First-principles data

barium yttrium niobate (Ba2YNbO6) (Fm-3m, no. 225), +0.75% biaxial strain in the (110) plane
functional: PBE
lowest optical phonon at the zone centre (negative if imaginary): -88.00 cm⁻¹
mean electronic relative permittivity: 4.799
long-wavelength refractive index (mean over directions): 2.191

Cd2MgSe3 (I-4m2, no. 119)
functional: PBEsol
lowest optical phonon at the zone centre (negative if imaginary): 41.37 cm⁻¹

Li2CuBi (Fm-3m)
functional: PET-OMat-S (machine-learned potential)
elastic constant C11: 25.69 GPa
elastic constant C12: 47.12 GPa
elastic constant C44: 34.24 GPa

copper silver sulfide (AgCuS) (P4/nmm, no. 129)
functional: PBEsol
remark: doubtful
density of states within about 0.2 eV of the Fermi level: 0.081 states/eV per atom

Ta4Nb2N3 (C2/m)
functional: PBE
lattice constant a: 5.297 Å
lattice constant b: 9.227 Å
lattice constant c: 4.973 Å
density: 13.00 g/cm³
mean distance to the nearest neighbour: 2.158 Å
β of the conventional cell: 90.01 °

AlB2-type TaB2 (P6/mmm)
functional: LDA
density of states within about 0.2 eV of the Fermi level: 0.317 states/eV per atom
mean Fermi velocity: 8.985 10⁵ m/s

HfTi3O8 (Pm), +2% biaxial strain in the (001) plane
functional: PBE
mean electron mass: 1.12 m_e

CeMg (Pm-3m), +2.4% uniaxial strain along [001]
functional: PBEsol
volume: 27 Å³/atom
experiment: unstrained CeMg (Pm-3m): volume = 29.61 Å³/atom (diffraction)

indium metal (In) (Fm-3m, no. 225)
functional: SCAN
volume: 26 Å³/atom
experiment: In (I4/mmm): volume = 26.14 Å³/atom (diffraction)

ordered InSe0.5S0.5 (P-3m1, no. 164)
functional: PBE+D3(BJ)
energy of formation: -0.5 eV/atom

alpha-quartz GeO2 (P3221)
functional: PBE
density: 4.023 g/cm³
mean distance to the nearest neighbour: 1.767 Å
lattice constant a: 5.093 Å
lattice constant c: 5.768 Å
mean distance from the Ge site to its 4 nearest neighbours: 1.770 Å
experiment: density = 4.28 g/cm³ (hexagonal quartz-like), a = 4.98 Å (quartz)

Ba3NAs (Pm-3m), +1% uniaxial strain along [111]
functional: PBEsol
remark: without LO-TO splitting
top optical phonon: 119 cm-1

willemite-II trisilicon tetranitride
functional: r2SCAN
static permittivity: 9
experiment: Si3N4 (amorphous): static permittivity = 7.5 (298 K)

InCu3O2 (R-3m, no. 166), +2.4% biaxial strain in the (0001) plane
functional: r2SCAN
volume: 16 Å³/atom

wurtzite mercury(II) telluride, on the lattice of CdTe
functional: PET-OMAD-S (machine-learned potential)
elastic constant C44: 9.18 GPa
Poisson's ratio (Hill average): 0.384
longitudinal speed of sound in a polycrystal: 2.632 km/s
transverse speed of sound in a polycrystal: 1.141 km/s
elastic Debye temperature: 118.2 K
experiment: unstrained HgTe (F-43m): Poisson's ratio = 0.344 (isotropic average of measured elastic constants), longitudinal speed of sound = 2.76 km/s (298 K); unstrained HgTe (zincblende, F-43m): Debye temperature = 148 K (calorimetric, low-temperature limit)

GaAl2N3 (Cm, no. 8), -1% biaxial strain in the (001) plane
functional: PBE
mean electron mass: 0.26 m_e

diamond (carbon), -1% uniaxial strain along [110]
functional: r2SCAN
static permittivity: 6
experiment: unstrained C (diamond, Fd-3m): static permittivity = 5.7 (CVD)

gallium monoarsenide (GaAs) (P63mc, no. 186), on the lattice of InAs
functional: LDA
remark: doubtful
shear modulus (Hill average): 31.05 GPa
Young's modulus (Hill average): 62.62 GPa
elastic constant C11: 64.93 GPa
elastic constant C12: 2.44 GPa
elastic constant C13: -3.81 GPa
elastic constant C33: 71.53 GPa
experiment: unstrained GaAs (F-43m): shear modulus = 47 GPa (polycrystal, 298 K), Young's modulus = 116 GPa

AgCuCd (Imma, no. 74), +0.75% uniaxial strain along [001]
functional: PBEsol
lattice constant a: 4.949 Å
lattice constant b: 5.502 Å
lattice constant c: 7.246 Å
density: 9.556 g/cm³
mean distance to the nearest neighbour: 2.670 Å
shortest distance from Ag to its first shell of neighbours: 2.589 Å

PbSnSSe (P-6m2), at 0.5 GPa
functional: r²SCAN+rVV10
calculated smallest direct gap: 0.950 eV

VNbN2 (P-3m1)
functional: PBEsol
volume: 10 Å³/atom

HfS2 (P42/nmc)
functional: SevenNet-l3i5 (machine-learned potential)
volume: 21 Å³/atom

GeSnC (P3m1)
functional: PBEsol
energy of formation: 1.5 eV/atom

Ba3Ti2SnO9 (P4/mmm), +2.4% biaxial strain in the (100) plane, other dimensions held
functional: PBE
mean electron mass: 0.36 m_e

Ti2NiSi3 (C222)
functional: PET-OMat-S (machine-learned potential)
lowest optical phonon at the zone centre (negative if imaginary): -49.93 cm⁻¹

rubidium tetrachloroplatinate(II) (Rb2PtCl4) (P4/mmm, no. 123), +3% uniaxial strain along [110]
functional: PBE
energy relative to the unstrained cell: 1.751 meV/atom
uniaxial stress, positive in tension: 0.553 GPa

Ru2PtNi (P3m1, no. 156), -1% biaxial strain in the (0001) plane
functional: PET-OMAD-S (machine-learned potential)
volume: 13 Å³/atom

lutetium nickel borocarbide (LuNi2B2C) (I4/mmm, no. 139), -1% biaxial strain in the (110) plane
functional: PBE
volume: 10 Å³/atom

Sn3Pb3C4Ge2 (P3m1, no. 156)
functional: rev-vdW-DF2
volume: 22 Å³/atom

KScSTe (Pmm2)
functional: r2SCAN
energy of formation: -1.5 eV/atom

TlLi2CuS2 (P-6m2, no. 187)
functional: LDA
calculated band gap: 0.0 eV

H4CoO2BrCl (Cm), spins ferromagnetic
functional: HSE06
largest spin moment on one atom: 2.707 μB